{"compound": "Sn₃TeSSe₄", "space_group": "Cm, monoclinic", "method": "DFT-PBEsol", "volumetric mass density [g/cc]": 5.847, "average distance from each atom to its closest neighbor [Å]": 2.680, "a-axis length [Å]": 6.642, "lattice parameter b [Å]": 11.51, "lattice constant c [Å]": 6.180, "β (conventional cell) [degrees]": 90.43}
{"compound": "ordered Mg₀.₂Zn₀.₈S", "space_group": "R3m, rhombohedral", "method": "DFT-PBE", "volumetric mass density [g/cc]": 3.572, "average distance from each atom to its closest neighbor [Å]": 2.364, "a-axis length [Å]": 3.883, "lattice constant c [Å]": 47.64, "average S-site bond length (4 nearest neighbors) [Å]": 2.380}
{"compound": "Y₃AlN₄", "space_group": "R3̄m, rhombohedral", "method": "DFT-r2SCAN", "volumetric mass density [g/cc]": 5.562, "average distance from each atom to its closest neighbor [Å]": 2.334, "a-axis length [Å]": 3.343, "lattice constant c [Å]": 32.36, "average Y-site bond length (6 nearest neighbors) [Å]": 2.401}
{"compound": "Ru2GeSi", "space_group": "Pmn21", "method": "DFT-PBEsol", "volumetric mass density [g/cc]": 9.058, "average distance from each atom to its closest neighbor [Å]": 2.455, "a-axis length [Å]": 2.974, "lattice parameter b [Å]": 5.862, "lattice constant c [Å]": 6.370, "average Ru-site bond length (10 nearest neighbors) [Å]": 2.658}
{"compound": "Cd3Hg5S8", "space_group": "P3m1", "method": "DFT-PBEsol", "volumetric mass density [g/cc]": 6.561, "average distance from each atom to its closest neighbor [Å]": 2.539, "a-axis length [Å]": 4.152, "lattice constant c [Å]": 27.07, "average Hg-site bond length (4 nearest neighbors) [Å]": 2.547}
{"compound": "ZrV₃Si₈", "space_group": "C222, orthorhombic", "method": "DFT-PBEsol", "volumetric mass density [g/cc]": 4.829, "average distance from each atom to its closest neighbor [Å]": 2.505, "a-axis length [Å]": 4.656, "lattice parameter b [Å]": 8.512, "lattice constant c [Å]": 8.134, "d_avg (V site to first-shell neighbours) [Å]": 2.735}
{"compound": "NaLaZr2O6", "space_group": "Imm2", "method": "DFT-PBEsol", "volumetric mass density [g/cc]": 5.489, "average distance from each atom to its closest neighbor [Å]": 2.138, "a-axis length [Å]": 5.779, "lattice parameter b [Å]": 8.052, "lattice constant c [Å]": 5.726, "minimum pair distance r_min around Zr sites [Å]": 2.068}
{"compound": "WSnMo₂S₈", "space_group": "P6̄m2, hexagonal", "method": "rev-vdW-DF2", "volumetric mass density [g/cc]": 5.487, "average distance from each atom to its closest neighbor [Å]": 2.459, "a-axis length [Å]": 3.275, "lattice constant c [Å]": 24.47, "average Sn-site bond length (6 nearest neighbors) [Å]": 2.525}
{"compound": "GeSiO4", "space_group": "C2", "method": "DFT-PBE", "volumetric mass density [g/cc]": 2.798, "average distance from each atom to its closest neighbor [Å]": 1.683, "a-axis length [Å]": 9.009, "lattice parameter b [Å]": 5.108, "lattice constant c [Å]": 8.497, "β (conventional cell) [degrees]": 90.96}
{"compound": "NaAg2PS4", "space_group": "I-42m", "method": "DFT (LDA)", "volumetric mass density [g/cc]": 3.948, "average distance from each atom to its closest neighbor [Å]": 2.244, "a-axis length [Å]": 5.970, "lattice constant c [Å]": 9.391, "average P-site bond length (4 nearest neighbors) [Å]": 2.052}
{"compound": "zinc-blende GaN", "space_group": "F-43m", "system": "+3% biaxial strain in the (110) plane", "method": "DFT-r2SCAN", "volumetric mass density [g/cc]": 5.845, "average distance from each atom to its closest neighbor [Å]": 1.963, "d_min(N–first shell) [Å]": 1.963, "maximum distance from N to its first-shell neighbors [Å]": 1.993, "strain along the (110) plane normal [%]": -1.436, "expt.": "unstrained GaN (zincblende, F-43m): density = 6.08 g/cm³"}
{"compound": "ZrNbTi₂O₈", "space_group": "C222, orthorhombic", "method": "DFT-PBE", "volumetric mass density [g/cc]": 4.384, "average distance from each atom to its closest neighbor [Å]": 1.995, "a-axis length [Å]": 5.551, "lattice parameter b [Å]": 10.03, "lattice constant c [Å]": 5.548, "average Nb-site bond length (6 nearest neighbors) [Å]": 2.002}
{"compound": "ReNiP", "space_group": "Pnma, orthorhombic", "method": "DFT-PBE", "volumetric mass density [g/cc]": 12.51, "average distance from each atom to its closest neighbor [Å]": 2.255, "a-axis length [Å]": 5.563, "lattice parameter b [Å]": 3.801, "lattice constant c [Å]": 6.928, "average Re-site bond length (13 nearest neighbors) [Å]": 2.716}
{"compound": "ScGa₅N₆", "space_group": "Cm, monoclinic", "method": "DFT-PBE", "volumetric mass density [g/cc]": 5.398, "average distance from each atom to its closest neighbor [Å]": 1.975, "a-axis length [Å]": 11.99, "lattice parameter b [Å]": 3.269, "lattice constant c [Å]": 7.752, "β (conventional cell) [degrees]": 104.8}
{"compound": "Zn₃GeO₄", "space_group": "R3m, rhombohedral", "method": "rVV10", "volumetric mass density [g/cc]": 5.356, "average distance from each atom to its closest neighbor [Å]": 2.013, "a-axis length [Å]": 3.399, "lattice constant c [Å]": 30.93, "average Zn-site bond length (4 nearest neighbors) [Å]": 2.081}
{"compound": "B2 MgRh", "method": "DFT-PBEsol", "volumetric mass density [g/cc]": 7.209, "average distance from each atom to its closest neighbor [Å]": 2.670, "a-axis length [Å]": 3.083, "average Mg-site bond length (8 nearest neighbors) [Å]": 2.670, "expt.": "a = 3.099 Å (X-ray powder diffraction)"}